Calculated properties

At the r2SCAN level, Ca2N5W2 (C2/m, monoclinic) shows a rigidity modulus of 53.2 GPa, an E-modulus of 141 GPa, a ν of 0.32, a D_calc of 6.58 g/cm3, a bulk modulus (K) of 128 GPa and a universal anisotropy factor A_U of 0.62.
At the r2SCAN level, parawollastonite (CaO3Si) (P2_1/c, monoclinic) shows a rigidity modulus of 50.8 GPa, an E-modulus of 131 GPa, a ν of 0.29, a D_calc of 2.91 g/cm3, a bulk modulus (K) of 102 GPa and a universal anisotropy factor A_U of 0.64. In the lab, it shows a density of 2.922 g/cm³ (parawollastonite, single crystal, natural, near-ideal composition). In the lab, CaO3Si (perovskite, Pm-3m) shows a bulk modulus of 232 GPa (298 K, isothermal).
At the r2SCAN level, Al4CaGa2Pd (P4/mmm, tetragonal) shows a rigidity modulus of 47.2 GPa, an E-modulus of 120 GPa, a ν of 0.27, a D_calc of 4.41 g/cm3, a bulk modulus (K) of 85.5 GPa and a universal anisotropy factor A_U of 0.51.
According to r2SCAN, CoFeHf6 (Amm2, orthorhombic) has a rigidity modulus of 42.8 GPa, an E-modulus of 115 GPa, a ν of 0.34, a D_calc of 12.8 g/cm3, a bulk modulus (K) of 116 GPa and a universal anisotropy factor A_U of 0.91.
According to r2SCAN, orthorhombic GaLaO3 has a rigidity modulus of 89.0 GPa, an E-modulus of 229 GPa, a ν of 0.29, a D_calc of 7.21 g/cm3, a bulk modulus (K) of 178 GPa and a universal anisotropy factor A_U of 0.14. As measured, it has a density of 7.208 g/cm³ (perovskite, from unit-cell volume) and a bulk modulus of 165 GPa (second-order Birch-Murnaghan fit to published V-P data).
At the r2SCAN+U level, InGaVF6 (P312) shows a rigidity modulus of 12.8 GPa, an E-modulus of 34.7 GPa, a ν of 0.36, a D_calc of 3.95 g/cm3, a bulk modulus (K) of 36.6 GPa and a universal anisotropy factor A_U of 0.94.
At the r2SCAN level, Au4Li15 (I-43d, cubic) shows a rigidity modulus of 13.3 GPa, an E-modulus of 34.8 GPa, a ν of 0.30, a D_calc of 4.76 g/cm3, a bulk modulus (K) of 29.6 GPa and a universal anisotropy factor A_U of 0.22.
According to r2SCAN+rVV10, AsBaCaMgP (Cmc2_1, orthorhombic) has a rigidity modulus of 29.9 GPa, an E-modulus of 73.7 GPa, a ν of 0.23, a D_calc of 3.76 g/cm3, a bulk modulus (K) of 43.8 GPa and a universal anisotropy factor A_U of 0.68.
At the r2SCAN level, Cu2Ge(PO4)2(OH)2·4H2O (P2_1/c, monoclinic) shows a rigidity modulus of 28.1 GPa, an E-modulus of 67.4 GPa, a ν of 0.20, a D_calc of 3.09 g/cm3, a bulk modulus (K) of 33.5 GPa and a universal anisotropy factor A_U of 1.5.
According to r2SCAN, CoGa2Ir (Fm-3m, cubic) has a rigidity modulus of 67.0 GPa, an E-modulus of 181 GPa, a ν of 0.35, a D_calc of 12.4 g/cm3, a bulk modulus (K) of 200 GPa and a universal anisotropy factor A_U of 0.77.
At the r2SCAN level, Ru2Si (Pnma, orthorhombic) shows a rigidity modulus of 110 GPa, an E-modulus of 291 GPa, a ν of 0.33, a D_calc of 9.81 g/cm3, a bulk modulus (K) of 279 GPa and a universal anisotropy factor A_U of 0.28. As measured, Ru2Si (Pnma) has a density of 9.749 g/cm³ (X-ray).
According to r2SCAN, CoNbNiZn (F-43m, cubic) has a rigidity modulus of 89.2 GPa, an E-modulus of 231 GPa, a ν of 0.30, a D_calc of 8.79 g/cm3, a bulk modulus (K) of 190 GPa and a universal anisotropy factor A_U of 1.1.
According to r2SCAN, B6Cr2Ni3 (Amm2, orthorhombic) has a rigidity modulus of 154 GPa, an E-modulus of 383 GPa, a ν of 0.24, a D_calc of 6.63 g/cm3, a bulk modulus (K) of 244 GPa and a universal anisotropy factor A_U of 0.21.
According to r2SCAN, Li16N8Nb2O (R-3, rhombohedral) has a rigidity modulus of 67.2 GPa, an E-modulus of 160 GPa, a ν of 0.19, a D_calc of 2.74 g/cm3, a bulk modulus (K) of 86.5 GPa and a universal anisotropy factor A_U of 0.58.
According to r2SCAN, TaMnFe4 (F-43m) has a rigidity modulus of 106 GPa, an E-modulus of 265 GPa, a ν of 0.24, a D_calc of 9.79 g/cm3, a bulk modulus (K) of 172 GPa and a universal anisotropy factor A_U of 0.04.
At the r2SCAN level, half-Heusler RhScTe shows a rigidity modulus of 52.1 GPa, an E-modulus of 137 GPa, a ν of 0.31, a D_calc of 7.40 g/cm3, a bulk modulus (K) of 121 GPa and a universal anisotropy factor A_U of 0.01.